1T-NbTe₂, uniaxial [1-100] strain of -0.5%; r2SCAN+D3(BJ); mean transverse strain: 0.121 %
Mg₂AlGaAs₂O₂ (Pc, #7); r²SCAN; mean electron mass: 0.22 electron masses
WNbMo₆ (Amm2, #38); PBEsol; elastic Debye temperature: 426.4 K
K₂NbBiO₆ (Fm-3m, #225); PBEsol; bulk modulus: 148 GPa
Ba₂Sr₂SbBr₅ (Immm, #71); r²SCAN; hole mass (harmonic mean over directions): 0.670 m_e; highest zone-centre vibration of the computed cell: 142.7 cm⁻¹; energy of mixing from Sr4SbBr5 and Ba4SbBr5 in the C2/m structure: -20.43 meV/atom
CsKIn2O2 (Cm); SOGGA; mean electron mass: 0.46 electron masses
YScIn₂N₄ (P4mm, #99); HSE06; lowest optical phonon at the zone centre (negative if imaginary): 108.2 cm⁻¹
Cu₄TiTe₄ (I-42m, #121), 2 GPa; r²SCAN; change in volume: -3.167 %
L12 Pt₃Al, uniaxial ε_[111] = -2.25%, ε⊥ = 0; MEAM (force field); energy relative to the unstrained cell: 9.851 meV/atom; uniaxial stress, positive in tension: -10.07 GPa
orthorhombic ZnGeN₂ (Pna2₁, #33), uniaxial ε_[100] = +2%, ε⊥ = 0; r²SCAN; static permittivity: 10.4
Au₂SiTe₃ (Cmc2₁, #36); rVV10; computed smallest direct gap: 0.792 eV
LuPdAs (Pnma, #62); HSE06 (remark: doubtful: it includes the strain energy of another functional's geometry); energy of formation: -1.38 eV per atom
GeSnSSe (Cm); HSE06 (remark: doubtful: it relaxed to a cell whose proportions differ from the given one's by over 8%); lowest optical phonon at the zone centre (negative if imaginary): 42.70 cm⁻¹
Ga₈PAs₆Sb (R3m, #160); PBEsol; bulk modulus: 67 GPa
Na₂PdH₆ (Fm-3m, #225), uniaxial ε_[001] = +3%, ε⊥ = 0; PBEsol; lowest optical phonon at the zone centre (negative if imaginary): 131.0 cm⁻¹; mean electronic relative permittivity: 3.563; long-wavelength refractive index (mean over directions): 1.888; birefringence (extraordinary less ordinary index): -0.003
MgTiF₆ (Fm-3m, #225); AM05; Poisson's ratio (Hill average): 0.281; longitudinal speed of sound in a polycrystal: 7.055 km/s; transverse speed of sound in a polycrystal: 3.891 km/s; elastic Debye temperature: 530.5 K
MgTiO₃ (C2/m, #12); r²SCAN; mean distance from the Ti site to its 4 nearest neighbours: 1.829 Å
B2 NiAl (Pm-3m, #221), uniaxial [110] strain of -2%; optB88-vdW; volume: 12.0 Å³ per atom [measured: unstrained NiAl (Pm-3m): volume 11.96 Å³/atom (diffraction)]
Al4CN2O (I-42m), at 12 GPa; HSE06; computed smallest direct gap: 3.643 eV
Cs₃KAuCl₃ (P4/mmm, #123); PBEsol (remark: doubtful: two programs disagree under PBEsol); birefringence (extraordinary less ordinary index): -0.062
KLaGeF₆ (P3, #143); RS-DDH; computed band gap: 8.08 eV
chalcopyrite ZnSnSb₂, uniaxial [110] strain of -3%; PBEsol; energy relative to the unstrained cell: 5.937 meV/atom; uniaxial stress, positive in tension: -2.115 GPa
Cs₂CuAuO₄ (Amm2, #38); r²SCAN; energy of formation: -1.01 eV per atom
TiPd₂In (P4/mmm, #123); r2SCAN+D3(BJ)-ATM; volume: 16.5 Å³ per atom
Cu₃SeS (R3, #146); r²SCAN; density of states within about 0.4 eV of the Fermi level: 0.700 states/eV per atom; highest zone-centre vibration of the computed cell: 268.8 cm⁻¹; energy of mixing from Cu3S2 and Cu3Se2 in the R32 structure: 4.749 meV/atom
CH₄ (C2/c, #15), 6 GPa; r2SCAN+D3(BJ); lowest optical phonon at the zone centre (negative if imaginary): 141.5 cm⁻¹
CsKAuBi (Ama2, #40); CAM-B3LYP; computed smallest direct gap: 3.740 eV
Ge₂S₂SeTe (P3m1, #156); rVV10; energy of formation: -0.13 eV per atom
KCaI₂Br (Cmcm, #63); mBEEF; computed band gap: 4.56 eV
Ti₅Rh₄Al (P4/mmm, #123); r2SCAN+SOC; density of states within about 0.2 eV of the Fermi level: 1.076 states/eV per atom
B₄PAs₂Sb (Pmm2, #25); GFN1-xTB (tight binding); volume: 13.5 Å³ per atom
Sc₂CuSn (P4/mmm, #123); SevenNet-0 (machine-learned potential) (remark: doubtful: it relaxed to a cell whose proportions differ from the given one's by over 8%); shear modulus (Hill average): 13.79 GPa; Young's modulus (Hill average): 39.20 GPa; elastic constant C11: 111.9 GPa; elastic constant C12: 76.17 GPa; elastic constant C13: 77.81 GPa; elastic constant C33: 81.93 GPa